Simulation summary

With optB88-vdW, we obtain for a two-dimensional structure of MoS2Se2W (No. 8) (1L) an electron affinity of 4.1 eV.
Calculations on Al2AsGaP2(11-20) surface (No. 156) (5.9 Å thick layer) with DFT (PBE) yield a surface energy of 0.8 J/m2.
Calculations on the (001) surface of rock-salt CaS (Fm-3m) (5.6 Å film) with HSE06 hybrid DFT yield a computed smallest direct gap of 3.790 eV. Measurements on bulk CaS (NaCl structure, Fm-3m) find a smallest direct gap of 5.34 eV (2 K, at X).
Calculations on BaClO2Sb (No. 63) with DFT (PBEsol) yield a mean electronic relative permittivity of 4.198 and a long-wavelength refractive index (mean over directions) of 2.049.
Calculations on phosphorus substituting for sulfur in a sheet of Pt3SSe5 (substituted fraction x = 1/4) with DFT (PBEsol) yield a computed widest gap near the Fermi level of 0.639 eV and a computed gap between filled and empty levels of 0.234 eV.
Calculations on Y2In (P63/mmc) with vdW-DF-C09 yield a computed band gap of 0.0 eV.
With r2SCAN meta-GGA, we obtain for CoCu2 (No. 139) a density of states within about 0.2 eV of the Fermi level of 0.648 states/eV per atom, a mean Fermi velocity of 4.215 10⁵ m/s, a spin polarisation near the Fermi level of -58.54 % and a largest spin moment on one atom of 1.850 μB.
Calculations on the (001) surface of rock-salt RbCl (Fm-3m) (6.5 Å film) with DFT (PBEsol) yield an electron affinity of 1.2 eV. Experiment gives RbCl (Fm-3m) an electron affinity of 0.5 eV (film, photoelectric yield with synchrotron radiation).
Calculations on RhRu(100) surface (No. 5) (5.7 Å thick layer) with PET-OMAD-S (machine-learned potential) yield a surface energy of 3.0 J/m2.
Calculations on Th2S3-type dititanium trioxide(100) surface (No. 62) (7.8 Å thick layer) with DFT (PBEsol) yield a work function of 4.5 eV. When Ti2O3 (R-3c) is measured, the work function is 3.9 eV (single crystal, (10-12) face, UHV cleaved).
Calculations on Hf6N13OZr8 (No. 2) with r2SCAN+D3(BJ)-ATM yield a density of states within about 0.4 eV of the Fermi level of 0.304 states/eV per atom.
With DFT (PBE), we obtain for a neutral cadmium-site vacancy in CdO6Sn2Zn (No. 146) (40-site supercell) a mean outward shift of the defect site's first shell of neighbours of 0.062 Å and a largest shift of a host atom of 0.212 Å.
With DFT (PBEsol), we obtain for a (100)-oriented film of tin(IV) oxide (ca. 11 Å thick, outermost oxygen exchanged for sulfur) a mean distance to the nearest neighbour of 2.100 Å, a height between the outermost atoms of 11.71 Å and a distance from a replaced site to the nearest atom of the rest of the film of 2.430 Å.
With rigid-ion Morse (force field), we obtain for BaCa2O12SrTi4 (No. 139) a shear modulus (Hill average) of 94.66 GPa, a Young's modulus (Hill average) of 239.6 GPa and a highest zone-centre vibration of the computed cell of 871.6 cm⁻¹.
With DFT-LDA, we obtain for a two-dimensional structure of 4H-stannic selenide (No. 186) (N = 3 layers) (remark: doubtful) an ionization energy of 6.1 eV.
With PET-MAD-S 1.6 (machine-learned potential), we obtain for boron substituting for carbon in tantalum(IV) carbide (No. 139) (-1.6% (001) epitaxial strain, dopant fraction 1/16) a substitution energy of -0.1 eV.